Calculated properties

## orthorhombic B4 Ru1 W1 Y2 (Pmn21)
DFT-PBE results
volumetric mass density: 8.17 g/cm3
ΔE vs. competing phases: 44 meV per atom
cohesive energy: 6.57 eV per atom
density of states at the Fermi energy: 0.25 per eV per atom

## Cs2Se (Pnma)
r2SCAN+rVV10 results
calculated Kane energy parameter of the lowest vertical band-to-band transition: 0.00 eV

## orthorhombic Ge2 Hf1 Se1 Te4 (Cmcm)
r2SCAN+rVV10 results
volumetric mass density: 6.48 g/cm3
cohesive energy: 3.89 eV per atom

## orthorhombic strontium bromide iodide (Pnma)
DFT-HSE06 results
calculated energy band gap: 4.57 eV
experiment: optical gap 5.7 eV (78 K)

## monoclinic Li3 O2 P1 S2 (P21/c), gap: G0W0, wavelength: 237, thickness: 500
r2SCAN+rVV10 with independent particles and G0W0's gap, at long wavelengths results
long-wavelength refractive index (IPA): 1.83
IPA birefringence Δn(0) in the static limit: 0.120

## cubic Au2 Cd1 Ti1 (Fm-3m), (211) surface plane
DFT-PBEsol results
surface energy: 1.41 J/m^2

## orthorhombic Bi1 Cd1 I1 O2 (Cmcm)
r2SCAN+D4 results
cell volume per atom: 20.8 Å³/atom

## rhombohedral Br3 Cl3 Cs2 (R3m)
an optimally tuned hybrid with spin-orbit coupling results
calculated energy band gap: 4.92 eV